Calculated properties

- AuCu3-type YSn3, on the lattice of YPb3: LDA longitudinal wave velocity of the polycrystalline aggregate 2.955 km/s, S-wave velocity of the polycrystalline material 1.352 km/s, Debye temperature from elastic wave velocities 151.2 K [measured: unstrained YSn3 (Pm-3m): Debye temperature = 210 K (calorimetric)]
- FePtMn2 (F-43m): SevenNet-0 (machine-learned potential) longitudinal wave velocity of the polycrystalline aggregate 4.028 km/s, S-wave velocity of the polycrystalline material 1.540 km/s, Debye temperature from elastic wave velocities 217.9 K